r2SCAN meta-GGA gives K3Ag3F13 (P-1) (remark: the magnetic order is undecided) a net spin moment of 0.05 μB/atom. r2SCAN meta-GGA gives AlRuO4 (No. 113) a ρ_calc of 5.44 g/cm³, a decomposition energy (negative if stable) of -9 meV/atom and a cohesive energy per atom of 5.53 eV atom⁻¹. r2SCAN meta-GGA predicts that Ba3Gd4O9 (No. 146) has a volume of 17.7 A^3/atom. HSE06 hybrid DFT predicts that Mn2TlAsTe (No. 107) has a formation enthalpy of -0.49 eV atom⁻¹. GGA-PBE gives tetragonal inverse Heusler Mn2RhSn a maximum atomic magnetic moment μ_max of 3.41 Bohr magnetons, a magnetization of 0.14 T, an unsigned degree of spin polarisation at EF of 20 % and a lowest energy among non-FM spin configurations, referenced to FM of -218 meV per magnetic atom. Experimentally, it has an ordered moment of 3.59 μB (inverse tetragonal Heusler, for Mn, 1.8 K, powder neutron diffraction) and a saturation moment per atom of 0.4925 μB (inverse tetragonal Heusler, 1.8 K, SQUID magnetometry). GGA-PBE gives Cs3BAs2 (No. 15) a ρ_calc of 3.80 g/cm³ and a cohesive energy per atom of 2.76 eV atom⁻¹. In experiments on Cs3BAs2 (phase not stated), the density is 3.929 g/cm³ (monoclinic, calculated from X-ray cell). r2SCAN+rVV10 gives tungsten(IV) telluride (WTe2) (No. 166) a formation enthalpy of -0.08 eV atom⁻¹. In the lab, WTe2 (Pmn21) shows a formation enthalpy of -38 kJ/mol, or -0.131 eV/atom (single crystal, 298.15 K, fluorine combustion calorimetry). r2SCAN meta-GGA gives NbBi (P4/nmm) a formation enthalpy of -0.05 eV atom⁻¹. HSE06 hybrid DFT gives KNaO (No. 15) a volume of 19.0 A^3/atom. r2SCAN meta-GGA predicts that PaOF2 (No. 194) (remark: the magnetic order is undecided) has a net spin moment of 0.00 μB/atom. r2SCAN meta-GGA gives Pa2W2O11 (Cmm2) a formation enthalpy of -2.94 eV atom⁻¹. r2SCANh gives Mg2ScNbO6 (No. 146) a volume of 10.9 A^3/atom.